{"compound": "K3AlGa2Sb3H3", "space_group": "Cm", "method": "LDA", "remark": "doubtful", "hole effective mass (harmonic mean over directions) [m0]": 0.165}
{"compound": "CuAgHgSnS4", "space_group": "I-4", "method": "LDA", "lowest zone-center optical phonon frequency (negative if imaginary) [cm⁻¹]": 34.83}
{"compound": "MgZnSe2", "space_group": "R3m", "system": "-3.6% biaxial strain in the (0001) plane", "method": "PBEsol+D3(BJ)", "theoretical bandgap [eV]": 1.57}
{"compound": "YScInN3", "space_group": "P3m1", "system": "-3% equibiaxial strain in (0001)", "method": "PBEsol", "strain energy [meV/atom]": 31.61, "mean biaxial stress (tension positive) [GPa]": -13.75}
{"compound": "FrCs3At4", "space_group": "Im-3m", "method": "HSE06", "theoretical bandgap [eV]": 3.63}
{"compound": "Sc4ZrRh", "space_group": "P4/mmm", "method": "PBEsol", "remark": "doubtful", "bulk resistivity × MFP, c direction [10⁻¹⁶ Ω m²]": 19.77}
{"compound": "Li2MgSnSe4", "space_group": "I-4", "method": "HSE06", "ΔH_f [eV atom⁻¹]": -1.07}
{"compound": "RuGa2", "space_group": "I4/mmm", "method": "PBEsol", "ΔH_f [eV atom⁻¹]": -0.36, "experimental value": "RuGa2 (Fddd): formation enthalpy = -123 kJ/mol (powder, high-temperature direct synthesis calorimetry)"}
{"compound": "Hf3ZrAl2", "space_group": "P-3m1", "method": "MACE-MPA-0 (machine-learned potential)", "Voigt–Reuss–Hill shear modulus [GPa]": 62.45, "VRH-averaged elastic modulus E [GPa]": 159.3, "stiffness matrix element C11 [GPa]": 194.1, "stiffness matrix element C12 [GPa]": 96.33, "stiffness matrix element C13 [GPa]": 62.60, "stiffness matrix element C33 [GPa]": 232.3}
{"compound": "LaAuSbH", "space_group": "P3m1", "method": "PET-MAD-S 1.6 (machine-learned potential)", "maximum phonon frequency at Γ (simulation cell) [cm⁻¹]": 1198}
{"compound": "Ga2Si2O7", "space_group": "Fd-3m", "method": "OFR2", "theoretical lowest direct band-gap energy E_dir [eV]": 2.276}
{"compound": "Cu3SbTe2S2", "space_group": "Cmm2", "method": "r2SCAN+D4", "volume [Å³ per atom]": 23.2}
{"compound": "Na2BaO2", "space_group": "P-3m1", "method": "PBEsol", "volume [Å³ per atom]": 16.7}
{"compound": "Sr4SeTe3", "space_group": "Cmmm", "method": "mBEEF", "volume [Å³ per atom]": 36.7}
{"compound": "ε-indium sulphide", "method": "r2SCAN", "remark": "without LO-TO splitting", "highest optical phonon frequency at Γ [cm⁻¹]": 341, "experimental value": "In2S3 (beta, I41/amd): highest zone-centre phonon = 368 cm⁻¹ (300 K, Raman)"}
{"compound": "C2H3CuClN", "space_group": "P21/m", "method": "optB86b-vdW", "theoretical lowest direct band-gap energy E_dir [eV]": 2.716}